Computed values

Tl4La3CeS8 [R-3m]; r2SCAN+rVV10; theoretical band gap with spin-orbit coupling: 0.84 eV
VCoNiPt [Pmmm]; r2SCAN; theoretical band gap with spin-orbit coupling: 0.00 eV
Ti2TeSe [P2_1/c]; r2SCAN; theoretical band gap with spin-orbit coupling: 0.00 eV
Y2Au4InGa3 [P-4m2]; r2SCAN; theoretical band gap with spin-orbit coupling: 0.00 eV
Sn5SeS4 [C2/m]; r2SCAN+rVV10; theoretical band gap with spin-orbit coupling: 0.15 eV; vs observed: SnS0.8Se0.2 (alloy, orthorhombic, Pnma): smallest direct gap 1.2 eV (film, UV-Vis transmission)
Mg3Pd12Bi [P4/mmm]; r2SCAN; theoretical band gap with spin-orbit coupling: 0.00 eV
Ni2BiTe [Pbcm]; r2SCAN; theoretical band gap with spin-orbit coupling: 0.00 eV
LaMgIr2Ge2 [P-3m1]; r2SCAN; theoretical band gap with spin-orbit coupling: 0.00 eV
SrPb2Sb2 [R-3m]; r2SCAN+rVV10; theoretical band gap with spin-orbit coupling: 0.14 eV
PbNbS2 [P6_3/mmc]; HSE06; theoretical band gap with spin-orbit coupling: 0.00 eV
Ba2IrS [P2_1/m]; HSE06; theoretical band gap with spin-orbit coupling: 0.00 eV
Li4Ta3NbO12 [R3]; HSE06; theoretical band gap with spin-orbit coupling: 5.13 eV; vs observed: LiNb0.25Ta0.75O3 (alloy, R3c): band gap 4.18 eV (diffuse reflectance)
Ag2BiS3 [P-1]; HSE06; theoretical band gap with spin-orbit coupling: 0.00 eV
Ti2Mn2Sn [Cmmm]; r2SCAN; theoretical band gap with spin-orbit coupling: 0.00 eV
TaIrAl2 [P4/mmm]; r2SCAN; theoretical band gap with spin-orbit coupling: 0.00 eV
LaAg2IrO6 [P2_1/c]; r2SCAN; theoretical band gap with spin-orbit coupling: 0.00 eV
Re2C [P63/mmc]; r2SCAN; theoretical band gap with spin-orbit coupling: 0.00 eV
MnPdPtIn [I-4m2]; r2SCAN; theoretical band gap with spin-orbit coupling: 0.00 eV
NiInSb [F-43m]; r2SCAN; theoretical band gap with spin-orbit coupling: 0.00 eV
EuPdAu4 [R3m]; r2SCAN; theoretical band gap with spin-orbit coupling: 0.00 eV
Zr9W4B [P63/mmc]; r2SCAN; theoretical band gap with spin-orbit coupling: 0.00 eV
Ba2Ag4BiAs3 [P-4m2]; r2SCAN+rVV10; theoretical band gap with spin-orbit coupling: 0.00 eV
Sc3SbTe2 [C2/c]; r2SCAN+rVV10; theoretical band gap with spin-orbit coupling: 0.00 eV
HfMo [Imma]; r2SCAN; theoretical band gap with spin-orbit coupling: 0.00 eV